DFT results

With r2SCAN, we obtain for In<sub>2</sub>Tl<sub>2</sub>Rb<sub>3</sub>CsTe<sub>4</sub> [Pm, No. 6] a volume of 43.1 Å³/atom.
With PBEsol, we obtain for tungsten trioxide [P-42<sub>1</sub>m, No. 113] (+0.75% biaxial strain in the (001) plane) a volume of 14.0 Å³/atom. Experimentally, unstrained WO3 (P21/c) has a volume of 13.22 Å³/atom (diffraction).
With TPSS, we obtain for In<sub>4</sub>NP<sub>2</sub>Sb [P-4m2, No. 115] a volume of 25.2 Å³/atom.
Calculations on Bi2InSbSe6 [Pm] with HSE06 yield a volume of 29.7 Å³/atom.
With r²SCAN+rVV10, we obtain for W<sub>2</sub>NiCoAs<sub>4</sub> [P-3m1, No. 164] a volume of 14.9 Å³/atom.
With r²SCAN+rVV10, we obtain for MgY2GeO6 [R-3] a volume of 10.8 Å³/atom.
With EAM (force field), we obtain for TiMo2Al9 [Fmmm] (remark: doubtful: it relaxed to a cell whose proportions differ from the given one's by over 8%) a volume of 17.0 Å³/atom.
Calculations on Cr<sub>4</sub>NbHf [F-43m, No. 216] with MS-B86bl yield a volume of 14.0 Å³/atom.
Calculations on Ag<sub>2</sub>Cu<sub>2</sub>Co [P3m1, No. 156] (at 16 GPa) with PBEsol yield a volume of 13.3 Å³/atom.
With HSE06, we obtain for MoSbF<sub>6</sub> [R-3, No. 148] (remark: doubtful: it relaxed to a cell whose proportions differ from the given one's by over 8%) a volume of 18.3 Å³/atom.
Calculations on ScCuNiSn [F-43m] with MS2 yield a volume of 15.3 Å³/atom.
With AM05, we obtain for Zn<sub>2</sub>AgV [P4/mmm, No. 123] a volume of 14.2 Å³/atom.
With r2SCAN, we obtain for vanadium monoselenide [P6<sub>3</sub>/mmc, No. 194] (-1% uniaxial strain along [0001]) (remark: not the ground state) a volume of 19.2 Å³/atom. When unstrained VSe (P63/mmc) is measured, the volume is 16.59 Å³/atom (diffraction).
Calculations on brookite (titanium dioxide) (-0.8% uniaxial strain along [001]) with PET-OMat-S+D3(BJ) (machine-learned potential) yield a volume of 10.8 Å³/atom. When unstrained TiO2 (Pbca) is measured, the volume is 10.72 Å³/atom (diffraction).
Calculations on Cu<sub>3</sub>Al [P4/mmm, No. 123] with LDA yield a volume of 11.6 Å³/atom.
Calculations on Pd<sub>2</sub>Hf [Fmmm, No. 69] with r²SCAN+SOC yield a volume of 16.8 Å³/atom.
Calculations on MoSe2 [Pnnm] with MS0 yield a volume of 19.0 Å³/atom.
With r2SCAN, we obtain for Sn<sub>4</sub>SSe<sub>2</sub>Te [P2/m, No. 10] a volume of 27.9 Å³/atom.
With PET-OMat-S (machine-learned potential), we obtain for Ir<sub>5</sub>V [Cmmm, No. 65] a volume of 14.2 Å³/atom.
With PBEsol, we obtain for Ag2ZnPbSe4 [I-4] a volume of 26.4 Å³/atom.
With r2SCAN, we obtain for GaCuC<sub>4</sub>N<sub>4</sub> [P-43m, No. 215] a volume of 19.6 Å³/atom.
With r2SCAN, we obtain for CdMg7S5Se3 [P3m1] a volume of 24.3 Å³/atom.
Calculations on Ga<sub>2</sub>AlZr<sub>6</sub>N<sub>3</sub> [C2/m, No. 12] with HSE06 yield a volume of 16.1 Å³/atom.
Calculations on AuPd<sub>2</sub>Mg [C2/m, No. 12] with HSE06 yield a volume of 15.9 Å³/atom.